Computed values

C2GeSi2Sn (P3m1, trigonal) (under +3.6% shear between [1-100] and [11-20]) was studied in HSE12s, where its density of states within about 0.2 eV of the Fermi level equals 0.097 states/eV per atom.
Within r2SCAN-L, HfO3Sr (Cmcm, orthorhombic) ((001)-plane biaxial strain: +3%) is found to have an energy relative to the unstrained cell of 20.33 meV/atom and a mean in-plane stress, positive in tension of 8.210 GPa.
ordered Cd0.5Hg0.5S (R3m, rhombohedral) (external pressure of 4.5 GPa) was studied in HISS, where its calculated smallest direct gap equals 1.572 eV.
Within PBE0, CdSe4TeZn4 (Imm2, orthorhombic) is found to have a calculated band gap of 2.2 eV.
Rb2VMnF6 (Fm-3m) was studied in SCAN+rVV10, where its electron effective mass equals 0.49 electron masses.
Cs2Cu2SSe (Amm2) was studied in HSE06, where its calculated smallest direct gap equals 2.682 eV.
Within rev-vdW-DF2, BPt2 (P6_3/mmc, hexagonal) is found to have a volume of 13 Å³ per atom.
Within DD-r2SCANH, MgO3Zn2 (P6_3mc, hexagonal) is found to have a calculated band gap of 4.4 eV. As measured, MgO3Zn2 (alloy, P63mc) has a band gap of 3.99 eV (film, optical transmission).
Within HSE06, Al2HfMg (P4/mmm, tetragonal) is found to have a volume of 18 Å³ per atom.
Co2Fe3Pt (Cmmm, orthorhombic) was studied in optB88-vdW, where its density of states within about 0.2 eV of the Fermi level equals 1.126 states/eV per atom, its spin polarisation near the Fermi level equals -44.03 % and its largest spin moment on one atom equals 2.583 μB.
Within PET-OMat-S (machine-learned potential), PPt5Sc (P4/mmm, tetragonal) is found to have an elastic constant C44 of 59.32 GPa, a Poisson's ratio (Hill average) of 0.342, a longitudinal speed of sound in a polycrystal of 4.330 km/s, a transverse speed of sound in a polycrystal of 2.122 km/s and an elastic Debye temperature of 282.5 K.
Within PET-OMAD-S+D3(BJ) (machine-learned potential), O8Sr3V2 (R-3m, rhombohedral) ((0001)-plane biaxial strain: -1.2%) is found to have an energy relative to the unstrained cell of 1.793 meV/atom and a mean in-plane stress, positive in tension of -1.800 GPa.
Within HSE06, Ge3Se (Cmcm, orthorhombic) is found to have a calculated band gap of 0.0 eV.
Within r2SCAN+D3(BJ), BrOY (R-3m, rhombohedral) is found to have a lattice constant a of 3.819 Å, a lattice constant c of 29.71 Å, a density of 4.908 g/cm³, a mean distance to the nearest neighbour of 2.485 Å and a mean distance from Br to its 3 nearest neighbours of 2.923 Å.
CaLaAgSe3 (P21/m) was studied in rSCAN, where its electron effective mass equals 0.49 electron masses.
Ba2SiS2Se2 (P21/m) was studied in BEEF-vdW, where its volume equals 30 Å³ per atom.
LaAu2Al (R-3m) was studied in rSCAN (remark: doubtful: it includes the strain energy of another functional's geometry), where its formation energy equals -0.8 eV per atom.
SnGe4SSe4 (R3m) was studied in HSE06, where its calculated band gap equals 0.6 eV.
SrPb5Te6 (C2/m) (+3% biaxial strain in the (010) plane) was studied in PBEsol, where its volume equals 35 Å³ per atom.
ordered CdS0.25Se0.75 (R-3m, rhombohedral) was studied in PBEsol (remark: doubtful), where its density of states within about 0.2 eV of the Fermi level equals 0.243 states/eV per atom.
Sc2PtAg (P4/mmm) was studied in HSEsol+SOC (remark: doubtful), where its density of states within about 0.2 eV of the Fermi level equals 0.473 states/eV per atom.
FNO (P2_12_12_1, orthorhombic) (external pressure of 3 GPa) was studied in rVV10, where its volume equals 11 Å³ per atom.
GaO2SZr4 (P-6m2, hexagonal) was studied in r2SCAN, where its density equals 6.780 g/cm³, its mean distance to the nearest neighbour equals 2.440 Å, its lattice constant a equals 3.189 Å, its lattice constant c equals 13.87 Å and its mean distance from the O site to its 6 nearest neighbours equals 2.343 Å.
AgCa10Cu (I4/mmm, tetragonal) ((110)-plane biaxial strain: +2.4%) was studied in SOGGA11, where its volume equals 43 Å³ per atom.